## Heusler Co<sub>2</sub>FeSi, zirconium atom occupying an iron lattice site, sublattice concentration 1/8
DFT (PBEsol) results
density of states within about 0.4 eV of the Fermi level: 1.037 states/eV per atom
spin polarisation near the Fermi level: -61.43 %
net spin moment of the cell: 37.58 μB
largest spin moment on one atom: 2.744 μB

## MgAgCl<sub>3</sub> in P-31m, (10-10) surface, 5.7 Å slab
DFT-LDA results
remark: doubtful: it includes the strain energy of another functional's geometry
surface energy: 0.48 J/m2

## Nb<sub>3</sub>Mo<sub>2</sub>CrC<sub>5</sub>N in Cm
PET-OMat-S (machine-learned potential) results
remark: not the ground state
volume: 10.8 Å³/atom

## SnGaF<sub>5</sub> in C2/c, bismuth atom occupying a tin lattice site, sublattice concentration 1/4
DFT (PBEsol) results
lattice constant a: 8.593 Å
lattice constant b: 6.957 Å
lattice constant c: 7.404 Å
mean distance from the doped site to its 4 nearest neighbours: 2.294 Å
change in volume per atom: -2.014 %

## K2NiF4-type Sr<sub>2</sub>CrO<sub>4</sub>
r2SCAN meta-GGA results
density of states within about 0.2 eV of the Fermi level: 0.417 states/eV per atom
spin polarisation near the Fermi level: 100 %
largest spin moment on one atom: 1.993 μB

## LaGaSe2 in Cmcm
r2SCAN meta-GGA results
density of states within about 0.2 eV of the Fermi level: 0.140 states/eV per atom

## Mg<sub>4</sub>Hf<sub>3</sub>ZrRh<sub>4</sub>Ga<sub>4</sub> in P-43m
DFT (PBEsol) results
refractive index at 193 nm: 1.231
extinction coefficient at 193 nm: 2.024

## Ag<sub>3</sub>Cu in P-6m2, (11-20) surface, 5.6 Å slab
HSEsol results
work function: 4.16 eV

## Fe<sub>3</sub>Al<sub>4</sub> in I4/mmm, (100) surface, 4.5 Å slab
LDA+SOC results
remark: doubtful: it includes the strain energy of another functional's geometry
surface energy: 2.62 J/m2

## pyrite-type SnO2 in Pa-3
M05-2X results
median energy of the optical transitions: 14.80 eV

## CdSe in P42/mnm
r2SCAN meta-GGA results
volume: 30.3 Å³/atom
lab value: CdSe (P63mc): volume = 28.05 Å³/atom (diffraction)

## PdCu<sub>5</sub> in Cmmm, zinc atom occupying a palladium lattice site, x_Zn = 25%
r2SCAN meta-GGA results
density of states within about 0.4 eV of the Fermi level: 0.285 states/eV per atom

## Co<sub>3</sub>PtNi<sub>3</sub> in P6<sub>3</sub>/m
r2SCAN meta-GGA results
volume: 11.4 Å³/atom

## Ba<sub>3</sub>Pd<sub>2</sub>Cu<sub>2</sub> in C2/m
HSE06 hybrid DFT results
calculated band gap: 0.00 eV

## La<sub>5</sub>P<sub>4</sub>S in C2/m, boron atom occupying a phosphorus lattice site (site 1 of 2), sublattice concentration 1/12
SG4 results
remark: doubtful: it includes the strain energy of another functional's geometry
substitution energy: 4.43 eV

## Y<sub>5</sub>Ge<sub>3</sub> in P6<sub>3</sub>/mcm, silicon atom occupying a germanium lattice site, sublattice concentration 1/12
DFT-LDA results
density of states within about 0.4 eV of the Fermi level: 0.656 states/eV per atom